Simulation summary

formula & space group & system & functional & remark & result & experimental value \\
\hline
Ir$_{5}$Ti$_{6}$(010) surface & Cmmm & t$_{film}$ = 6.3 Å & r2SCAN & - & work function 4.44 eV & - \\
Hg$_{2}$Cd$_{3}$S$_{2}$Te$_{3}$(11-20) surface & R3m & t$_{film}$ = 6.6 Å & PBEsol & - & surface energy 0.24 J/m2 & - \\
TlRuF$_{6}$(11-20) surface & R-3m & t$_{film}$ = 3.9 Å & HISS & - & theoretical band gap 4.18 eV & - \\
BiSn$_{3}$Cu$_{2}$Au$_{2}$ & P3m1 & neutral carbon interstitial (C$_{i}$), 32-atom host supercell & SOGGA & - & density of states within about 0.4 eV of the Fermi level 0.397 states/eV per atom & - \\
SnIn$_{4}$Te$_{5}$(100) surface & I4/mmm & t$_{film}$ = 8.8 Å & r2SCAN & doubtful: the cells may differ in a second way, such as a distortion that only some of them made, so their differences needn't come from the stated change & distance between the film's outermost nuclei 7.705 Å; shortest distance between two atoms 2.869 Å & - \\
Al$_{2}$GaCu$_{5}$(100) surface & I4/mmm & t$_{film}$ = 8.4 Å & PBEsol & - & theoretical band gap 0.00 eV & - \\
InFe$_{4}$Ti & F-43m & - & r2SCAN & doubtful & lattice constant a 6.913 Å & - \\
Zn$_{4}$Rh$_{2}$GeSi & P-6m2 & - & PBEsol & - & volume 14.6 Å³/atom & - \\
Y$_{6}$Ge$_{2}$Se$_{3}$S & P-1 & neutral germanium vacancy defect (Vac$_{Ge}$), 36-atom host supercell & PBEsol & - & density of states within about 0.4 eV of the Fermi level 0.345 states/eV per atom & - \\
Cu$_{3}$Sr$_{2}$Se$_{2}$O$_{2}$ & I4/mmm & neutral selenium self-interstitial (Se$_{i}$), 36-atom host supercell & HSE12 & doubtful: a missing or small moment may come from starting with too little spin, or none & density of states within about 0.4 eV of the Fermi level 0.204 states/eV per atom & - \\
Al$_{5}$As$_{2}$Sb$_{3}$(010) surface & Cm & t$_{film}$ = 4.2 Å & r2SCAN & - & electron affinity 3.64 eV & - \\
scheelite-type CaMoO4 & I41/a & (001) surface, 8.5 Å film & rev-vdW-DF2 & - & theoretical smallest direct gap 3.356 eV & bulk CaMoO4 (I41/a): band gap = 3.87 eV (powder, optical band gap) \\